How well do first-principles methods describe C6H5Ag2ClO5S (P21/c)?

Volume. Calculations give 11.52 Å³/atom with r²SCAN+rVV10. Measurements give 12.43 Å³/atom (295 K, diffraction).